{"compound": "GaSc3O6", "space_group": "R3", "method": "HSE06", "theoretical electronic band gap [eV]": 6.20}
{"compound": "CoPtSi4(11-20) slab", "space_group": "R-3m", "system": "5.8 Å film", "method": "r²SCAN+rVV10", "theoretical electronic band gap [eV]": 0.00}
{"compound": "Na2ZnGeO4(010) slab", "space_group": "C2/m", "system": "4.5 Å film", "method": "HSE06@PBE", "theoretical electronic band gap [eV]": 2.50}
{"compound": "aluminium arsenide", "system": "(10-10) thin film, about 14 Å thick, with N for the outermost As", "method": "HSE06@PBE", "theoretical electronic band gap [eV]": 1.71}
{"compound": "rock-salt hafnium(III) nitride(001) slab", "system": "6.8 Å film", "method": "optB88-vdW", "theoretical electronic band gap [eV]": 0.00, "experiment": "bulk HfN (Fm-3m): band gap = 0 eV (a metal, no gap)"}
{"compound": "w-boron nitride", "method": "PBE0@PBE", "theoretical electronic band gap [eV]": 7.28, "experiment": "BN (hexagonal, P63/mmc): band gap = 5.97 eV (single crystal)"}
{"compound": "CsNa2BO3(100) slab", "space_group": "Pmmn", "system": "11.7 Å film", "method": "HSE06@PBE", "theoretical electronic band gap [eV]": 3.82}
{"compound": "SnBiSbTe4", "space_group": "R3m", "system": "nanosheet, 2 layers", "method": "r²SCAN+rVV10", "theoretical electronic band gap [eV]": 0.57}
{"compound": "Pb3CdS4(11-20) slab", "space_group": "R-3m", "system": "4.1 Å film", "method": "HSE06", "theoretical electronic band gap [eV]": 2.79}
{"compound": "strontium difluoride", "system": "(111) thin film, about 10 Å thick", "method": "HSE06", "theoretical electronic band gap [eV]": 8.25}
{"compound": "BeZn3Si4C4S4", "system": "nanosheet", "method": "PBE", "theoretical electronic band gap [eV]": 0.00}
{"compound": "ordered Si0.375Ge0.625", "space_group": "P-43m", "method": "HSE06", "theoretical electronic band gap [eV]": 1.00}
{"compound": "InBP2", "space_group": "P3m1", "method": "r²SCAN+SOC", "theoretical electronic band gap [eV]": 0.00}
{"compound": "Hf3Sn3N8", "space_group": "R-3m", "method": "LDA", "remark": "doubtful: the gap is so narrow that the bands may be crossed or inverted", "theoretical electronic band gap [eV]": 0.06}
{"compound": "antifluorite Li2Se", "space_group": "Fm-3m", "system": "(111) surface, 17.2 Å film", "method": "HSE06", "theoretical electronic band gap [eV]": 4.03}
{"compound": "MnZnTe2(001) slab", "space_group": "Pnnm", "system": "8.3 Å film", "method": "LDA", "theoretical electronic band gap [eV]": 0.00, "experiment": "bulk MnZnTe2 (alloy, F-43m): optical gap = 2.0 eV (UV-vis-NIR absorption edge)"}
{"compound": "AgRhO2", "space_group": "P63/mmc", "system": "(10-10) surface, 5.3 Å film", "method": "PW91", "theoretical electronic band gap [eV]": 0.26, "experiment": "bulk AgRhO2 (R-3m): band gap = 1.7 eV (powder, diffuse reflectance)"}
{"compound": "zinc(II) chloride", "space_group": "P4_2/nmc", "system": "nanosheet, 3 layers", "method": "PBE+D3(BJ)", "theoretical electronic band gap [eV]": 3.98}
{"compound": "Al3BN4", "space_group": "P-6m2", "method": "LDA", "remark": "doubtful: it relaxed to a cell whose proportions differ from the given one's by over 8%", "theoretical electronic band gap [eV]": 1.64}
{"compound": "ordered GaP0.4As0.6(010) slab", "space_group": "Cm", "system": "7.9 Å film", "method": "PBEsol+D3", "theoretical electronic band gap [eV]": 1.00, "experiment": "bulk GaP0.4As0.6 (alloy, F-43m): band gap = 1.91 eV (300 K)"}
{"compound": "TiRuNiAl(110) slab", "space_group": "P4mm", "system": "8.6 Å film", "method": "PBEsol", "theoretical electronic band gap [eV]": 0.00}
{"compound": "CdAl(10-10) slab", "space_group": "R-3m", "system": "4.3 Å film", "method": "PBE+D3", "theoretical electronic band gap [eV]": 0.00}
{"compound": "ScNbP2Br2", "space_group": "Pm", "system": "sheet, 1 layer", "method": "HSE03", "theoretical electronic band gap [eV]": 1.56}
{"compound": "MgGeN2", "space_group": "P3m1", "system": "(11-20) surface, 9.7 Å film", "method": "PBE+D3(BJ)", "theoretical electronic band gap [eV]": 0.72, "experiment": "MgGeN2 (Pna21): band gap = 4.28 eV (film, optical transmittance)"}